Task: estimate the PBEsol result for VSe (vanadium selenide) (space group Cmcm) (+1.5% shear strain between [010] and [001]).
Answer: maximum site-projected spin moment 2.006 μB, E$_{strain}$ 1.328 meV per atom and shear stress 1.696 GPa

Q: What does AM05 give for Rb2MnSe2 (space group Ibam) (+2.4% biaxial strain in the (100) plane, other dimensions held)?
A: The maximum site-projected spin moment is 4.421 μB.

Task: estimate the PBE+U result for NbVO$_5$ (niobium vanadium oxide) (space group Pnma).
Answer: maximum site-projected spin moment 0.000 μB

Task: estimate the PBE+U result for σ-Ni$_2$P$_2$O$_7$ (space group P2$_1$/c) (+1% biaxial strain in the (001) plane) (remark: not the ground state).
Answer: maximum site-projected spin moment 1.753 μB

Q: What does PBEsol give for Cu$_2$NiSe$_3$ (copper nickel selenide) (space group P$\bar{6}$m2) (at 3 GPa) (remark: doubtful: the smearing may have much effect on the result)?
A: The maximum site-projected spin moment is 0.000 μB.

Q: What does PBE+U give for Ba$_3$SrCrO$_6$ (barium strontium chromium oxide) (space group C2/c)?
A: The maximum site-projected spin moment is 2.130 μB.

Q: What does LDA (VWN) give for CeCoO3 (space group R-3c)?
A: The maximum site-projected spin moment is 0.750 μB.

Task: estimate the PBEsol result for YCrO$_3$ (yttrium chromium oxide) (space group Pm$\bar{3}$m) (on the lattice of YTiO3).
Answer: maximum site-projected spin moment 2.630 μB
When unstrained YCrO3 (Pnma) is measured, the ordered moment is 2.96 μB (for Cr, 4.2 K).

Task: estimate the LDA (VWN) result for Mn3Ge (space group P63/mmc).
Answer: maximum site-projected spin moment 1.419 μB
Experiment gives it an ordered moment of 2.4 μB (D0_19, for Mn, 77 K, composition Mn3.4Ge).

Task: estimate the PBE result for the Eu-Na-In-Hg compound EuNaInHg (space group P4/nmm).
Answer: maximum site-projected spin moment 6.816 μB

Q: What does PBE give for CuCrO$_2$ (copper chromium oxide) (space group C2/m)?
A: The maximum site-projected spin moment is 2.639 μB.
In the lab, CuCrO2 (R-3m) shows an ordered moment of 2.8 μB (for Cr, give or take 0.2, the largest moment of an elliptical helix, at 5 K, by neutron diffraction, on a single crystal).

Q: What does PBEsol give for CoTa$_2$O$_6$ (cobalt tantalum oxide) (space group C2/m)?
A: The maximum site-projected spin moment is 2.598 μB.